When RbCuFeO2 (C2/m) is calculated with PBE+U, the mean atomic volume is 19.2 Å³/atom.

We ran PBEsol on W3Mo3PtAg (Pmmm) and found that its mean atomic volume is 15.4 Å³/atom.

When unstrained SiC (F-43m) is measured, the volume is 10.35 Å³/atom (diffraction). We ran Tersoff (force field) on 3C-SiC (F-43m) (under biaxial strain of +1% in the (001) plane) and found that its mean atomic volume is 10.2 Å³/atom.

Experiment gives LuBa2Cu3O6 (P4/mmm) a volume of 14.55 Å³/atom (diffraction). We ran r2SCAN on LuBa2Cu3O6 (P4/mmm) and found that its mean atomic volume is 14.5 Å³/atom.

When LaY3N4 (Cmmm) (under biaxial strain of -2% in the (001) plane) is calculated with PBEsol, the mean atomic volume is 14.8 Å³/atom.

We ran GFN1-xTB (tight binding) on InAl2BAs4 (R3m) and found that its mean atomic volume is 20.6 Å³/atom.

In experiments on PbTiO3 (I4/m), the volume is 14.65 Å³/atom (293 K, diffraction). When PX-phase PbTiO3 is calculated with SevenNet-l3i5 (machine-learned potential), the mean atomic volume is 15.4 Å³/atom.

In experiments on InSb (F-43m), the volume is 34.12 Å³/atom (diffraction). When InSb-IV (Cmcm) is calculated with PET-MAD-S 1.6 (machine-learned potential), the mean atomic volume is 28.5 Å³/atom.

Experiment gives unstrained InAs (F-43m) a volume of 27.79 Å³/atom (diffraction). When ZB InAs (uniaxial [111] strain of +1.5%) is calculated with PBEsol, the mean atomic volume is 28.4 Å³/atom.

When V4CN3 (Pm-3m) (uniaxial [001] strain of -1.2%) is calculated with r2SCAN, the mean atomic volume is 8.6 Å³/atom.

We ran PBEsol on Cd2SSe (R3m) and found that its mean atomic volume is 26.5 Å³/atom.

We ran PBE on SiGe (Cm) and found that its mean atomic volume is 22.1 Å³/atom.

When ZnGeTi2O6 (R3) (-2% biaxial strain in the (0001) plane) is calculated with PET-MAD-S 1.6 (machine-learned potential), the mean atomic volume is 10.9 Å³/atom.

We ran LAK on SrAl2Si2 (P-3m1) (at 1.5 GPa) and found that its mean atomic volume is 22.3 Å³/atom.

When ScAgZr2O6 (I-42m) is calculated with PBEsol, the mean atomic volume is 12.4 Å³/atom.

When schreibersite (Fe3P) (uniaxial [001] strain of +1%) is calculated with PET-OMat-S (machine-learned potential), the mean atomic volume is 11.2 Å³/atom.

We ran MACE-MPA-0+D3(BJ) (machine-learned potential) on NdOI (P4/nmm) (at 4 GPa) and found that its mean atomic volume is 21.7 Å³/atom.

When Ge3Si (C2/m) (+2% uniaxial strain along [001]) is calculated with Tersoff (force field), the mean atomic volume is 22.2 Å³/atom.

When SnGe5 (I-4m2) is calculated with revTPSS, the mean atomic volume is 25.1 Å³/atom.

We ran r2SCAN on RbPbI2Br (Pmmm) (at 1.5 GPa) and found that its mean atomic volume is 41.6 Å³/atom.

We ran PBEsol on ScAu2 (I4/mmm) and found that its mean atomic volume is 17.8 Å³/atom.

When InAlN2 (P3m1) is calculated with PBEsol, the mean atomic volume is 12.9 Å³/atom.

When InGaAlSb3 (P3m1) is calculated with PBEsol, the mean atomic volume is 30.7 Å³/atom.

When Hf4ZrN5 (R-3m) (at 9 GPa) is calculated with PET-OMat-S (machine-learned potential), the mean atomic volume is 11.4 Å³/atom.